Calculated properties

Within PBE0, C incorporated on the N sublattice (C_N) (site 2 of 4) in tin nitride (Sn3N4) (space group No. 159) (1 in every 16 substituted) is found to have a theoretical largest spacing between adjacent energy levels near the Fermi level of 2.159 eV. Measurements on undoped Sn3N4 (γ, spinel, Fd-3m) find a band gap of 1.55 eV. Within HSE06, neutral Si on the C site (Si_C) (site 4 of 5) in C5Si4Sn (space group No. 156) (supercell of 40 atoms) is found to have a theoretical largest spacing between adjacent energy levels near the Fermi level of 1.128 eV and a theoretical occupied-unoccupied gap of 1.128 eV. Within HSE06@PBE, neutral P on the Ga site (P_Ga) (next to 1 Ga and 3 P) in CuPt-ordered AsGa2P (supercell of 28 atoms) is found to have a theoretical largest spacing between adjacent energy levels near the Fermi level of 0.387 eV and a theoretical occupied-unoccupied gap of 0.387 eV. In the lab, undoped AsGa2P (alloy, F-43m) shows a band gap of 2.0 eV (300 K). Al incorporated on the Sn sublattice (Al_Sn) in Co4Nb4PbSn3 (space group No. 215) (1 in every 6 substituted) was studied in LDA, where its theoretical largest spacing between adjacent energy levels near the Fermi level equals 0.926 eV and its theoretical occupied-unoccupied gap equals 0.000 eV. Within HSE06, Sr incorporated on the Sc sublattice (Sr_Sc) (site 1 of 2) in AlInN4Sc2 (space group No. 10) (at a (001) biaxial strain of -0.5% (ordered structure's axes), site fraction 1/8) is found to have a theoretical largest spacing between adjacent energy levels near the Fermi level of 2.031 eV and a theoretical occupied-unoccupied gap of 0.000 eV. Within HSE06@PBE, Al3As3InP (space group No. 8) is found to have a theoretical largest spacing between adjacent energy levels near the Fermi level of 1.610 eV and a theoretical occupied-unoccupied gap of 1.610 eV. A neutral Hf vacancy (V_Hf) (site 2 of 2) in Hf2MgO6Zn (space group No. 146) (supercell of 40 atoms) was studied in PBEsol, where its theoretical largest spacing between adjacent energy levels near the Fermi level equals 4.146 eV and its theoretical occupied-unoccupied gap equals 0.000 eV. Ga incorporated on the Si sublattice (Ga_Si) in α-cristobalite silica (1 in every 8 substituted) was studied in PBEsol (remark: doubtful), where its theoretical largest spacing between adjacent energy levels near the Fermi level equals 5.191 eV. As measured, undoped SiO2 (phase not stated) has a band gap of 9.0 eV (300 K). O8Si3Zr (space group No. 143) was studied in PBEsol, where its theoretical largest spacing between adjacent energy levels near the Fermi level equals 5.174 eV and its theoretical occupied-unoccupied gap equals 5.174 eV. Within PBE0, Se incorporated on the Br sublattice (Se_Br) in BrClV (space group No. 8) (1 in every 12 substituted) is found to have a theoretical largest spacing between adjacent energy levels near the Fermi level of 2.333 eV, a theoretical occupied-unoccupied gap of 1.917 eV, a total spin moment ms of the cell of 1 μ_B and a highest spin magnetic moment among all atomic sites of 2.467 μ_B. Bi incorporated on the Ti sublattice (Bi_Ti) in cubic perovskite strontium titanate (1 in every 8 substituted) was studied in PBEsol+U, where its theoretical largest spacing between adjacent energy levels near the Fermi level equals 0.428 eV and its theoretical occupied-unoccupied gap equals 0.000 eV. Measurements on undoped SrTiO3 (Pm-3m) find a band gap of 3.2 eV (powder, photoelectrochemical photocurrent spectrum). Within PBE, Ge2Si (space group P-1) is found to have a theoretical largest spacing between adjacent energy levels near the Fermi level of 0.333 eV and a theoretical occupied-unoccupied gap of 0.333 eV. Mg2Zn3O5 (space group Imm2) was studied in HSE06, where its theoretical largest spacing between adjacent energy levels near the Fermi level equals 3.127 eV and its theoretical occupied-unoccupied gap equals 3.127 eV. In the lab, Zn0.6Mg0.4O (alloy, wurtzite, P63mc) shows an optical gap of 4.35 eV (film, 298 K, approximate, excitonic absorption edge, barrier layers, optical transmittance). A neutral Ba vacancy (V_Ba) in Ba2O6PbSn (space group No. 12) (supercell of 30 atoms) was studied in LDA, where its theoretical largest spacing between adjacent energy levels near the Fermi level equals 1.024 eV and its theoretical occupied-unoccupied gap equals 0.000 eV. Within vdW-DF-cx, 2H-tungsten ditelluride is found to have a theoretical largest spacing between adjacent energy levels near the Fermi level of 0.744 eV and a theoretical occupied-unoccupied gap of 0.744 eV. Measurements on WTe2 (6-layer polytype, Pmn21) find a band gap of 0.03 eV (film, doped, 2 layers, 10 K, ARPES). Within r2SCAN, Sc4Y2O9 (space group R3) is found to have a theoretical largest spacing between adjacent energy levels near the Fermi level of 4.144 eV and a theoretical occupied-unoccupied gap of 4.144 eV. Within HSE06, Al3GaO8Zn2 (space group No. 166) is found to have a theoretical largest spacing between adjacent energy levels near the Fermi level of 5.510 eV and a theoretical occupied-unoccupied gap of 5.510 eV. zinc sulfide (ZnS) (space group No. 8) was studied in PBEsol, where its theoretical largest spacing between adjacent energy levels near the Fermi level equals 2.112 eV and its theoretical occupied-unoccupied gap equals 2.112 eV. When ZnS (β, F-43m) is measured, the band gap is 3.6 eV (0 K). Within HSE06, a neutral Se-on-Si antisite in SiSe2 (space group Ibam) (36-atom cell) is found to have a theoretical largest spacing between adjacent energy levels near the Fermi level of 1.889 eV and a theoretical occupied-unoccupied gap of 1.889 eV. Measurements on undoped SiSe2 (phase not stated) find a band gap of 2.4 eV. Within PBEsol, a neutral Mg vacancy (V_Mg) in Cd2MgS3 (space group No. 156) (supercell of 24 atoms) (remark: doubtful: the moment doesn't fit the electron count, so bands are partly filled on this k-mesh) is found to have a theoretical largest spacing between adjacent energy levels near the Fermi level of 1.461 eV and a theoretical occupied-unoccupied gap of 0.000 eV. Cd3Hg3SSe5 (space group No. 156) was studied in HSEsol, where its theoretical largest spacing between adjacent energy levels near the Fermi level equals 0.456 eV and its theoretical occupied-unoccupied gap equals 0.456 eV. Within PBEsol, Al2Ga4NP5 (space group No. 5) is found to have a theoretical largest spacing between adjacent energy levels near the Fermi level of 0.874 eV and a theoretical occupied-unoccupied gap of 0.874 eV. GaAlN2 (space group P3m1) was studied in HSE06, where its theoretical largest spacing between adjacent energy levels near the Fermi level equals 4.132 eV and its theoretical occupied-unoccupied gap equals 4.132 eV. anhydrite (calcium sulfate) was studied in HSE06, where its theoretical largest spacing between adjacent energy levels near the Fermi level equals 8.092 eV and its theoretical occupied-unoccupied gap equals 8.092 eV.